First-principles data

* (100) ScHf$_{2}$Si$_{2}$ surface (P4/mbm), 10.5 Å thick: HSE03+SOC workfunction 3.68 eV
* Cs$_{2}$Sb (Pnma): HISS computed minimum direct energy gap 0.942 eV
* BaAg$_{2}$SnSe$_{3}$Te (P1): HSE computed maximum bandgap in the neighbourhood of the Fermi energy 0.988 eV, computed occupied-unoccupied gap 0.988 eV
* ZnGaNO (Pmc2$_{1}$), neutral zinc-on-gallium antisite defect (Zn$_{\mathrm{Ga}}$), cell size N$_{atoms}$ = 32: LDA (remark: doubtful) total spin moment m$_{s}$ of the cell 0.351 μ_B, largest atomic spin magnetic moment 0.048 μ_B
* corundum-type Ti$_{2}$O$_{3}$ (R$\bar{3}$c), iron-on-titanium substitution (Fe$_{\mathrm{Ti}}$), substitution level 1/16: GGA-PBEsol energy of substitution 3.55 eV
* Mo$_{3}$S$_{3}$SeTe$_{2}$ (Cm), freestanding sheet, 1-layer-thick film: r²SCAN+D3(BJ) energy of cleavage 0.46 J/m^2
* (001) Rb$_{2}$TcBr$_{2}$I$_{4}$ surface (C2/m), 6.3 Å thick: TASK density of states N(E) averaged over approximately E$_{F}$ ± 0.2 eV 1.558 states/eV per atom
* Nb$_{2}$Pd$_{9}$Bi (P4/mmm), neutral palladium vacancy (V$_{\mathrm{Pd}}$) (site 4 of 4), cell size N$_{atoms}$ = 24: HSEsol density of states N(E) averaged over approximately E$_{F}$ ± 0.4 eV 0.489 states/eV per atom
* MnFe$_{2}$Co$_{2}$Ni$_{7}$ (P$\bar{4}$m2), neutral cobalt-on-iron antisite defect (Co$_{\mathrm{Fe}}$), pure-element reservoirs, 48-atom supercell: GGA-PBEsol formation enthalpy 0.33 eV
* CuRhF6 (P-31c): r²SCAN formation enthalpy -1.78 eV/atom
* Ti$_{4}$MnSe$_{8}$ (I$\bar{4}$m2): r²SCAN density of states N(E) averaged over approximately E$_{F}$ ± 0.4 eV 0.501 states/eV per atom, spin polarization near the Fermi level 76.41 %, largest atomic spin magnetic moment 4.299 μ_B
* Zn$_{3}$CdSSe$_{2}$Te (Ima2): LDA computed energy gap 0.33 eV
* ZrFe5Ga7 (C2), neutral Ga vacancy (next to 6 Fe, 7 Ga and 1 Zr), 26-atom cell, from the pure elements: SevenNet-0 (machine-learned potential) formation enthalpy 1.66 eV
* LaRuFeSi2 (I-4m2), Y substituting for La, 1 in 5: vdW-DF3-opt2 density of states N(E) averaged over approximately E$_{F}$ ± 0.4 eV 0.688 states/eV per atom
* LaScTiRuO$_{6}$ (R3): MACE-MPA-0 (machine-learned potential) formation enthalpy -2.76 eV/atom
* Pd$_{4}$Pt$_{5}$ (I4/mmm): PET-OMat-S (machine-learned potential) B$_{0}$ 208 GPa
* 2H β-CuCNS: N12-SX computed maximum bandgap in the neighbourhood of the Fermi energy 3.025 eV, computed occupied-unoccupied gap 3.025 eV; vs observed: band gap 3.6 eV
* Ta7Mo (P-1): r²SCAN+SOC density of states N(E) averaged over approximately E$_{F}$ ± 0.4 eV 1.175 states/eV per atom
* Ba3PdO4 (I4/mmm): r²SCAN computed energy gap 2.41 eV
* Hf4TiN5 (I4/m), (001) surface, 8.9 Å film: r²SCAN workfunction 1.99 eV
* TiPt$_{3}$S$_{3}$Se$_{5}$ (Cm), neutral sulfur-on-selenium antisite defect (S$_{\mathrm{Se}}$) (site 2 of 5), cell size N$_{atoms}$ = 24: HSE06+D3(BJ) computed maximum bandgap in the neighbourhood of the Fermi energy 0.643 eV, computed occupied-unoccupied gap 0.643 eV
* MgCd$_{3}$S$_{2}$Se$_{2}$ (Amm2), antimony-on-selenium substitution (Sb$_{\mathrm{Se}}$), substitution level 1/8: HSE (remark: doubtful) computed maximum bandgap in the neighbourhood of the Fermi energy 1.068 eV, total spin moment m$_{s}$ of the cell 0.000 μ_B, largest atomic spin magnetic moment 0.000 μ_B
* Ta2Ru5As (Pbam): r²SCAN+D3(BJ)-ATM cell volume per atom 14.5 A^3/atom
* BaSrSn$_{2}$N$_{4}$ (I$\bar{4}$): SCAN computed energy gap 1.62 eV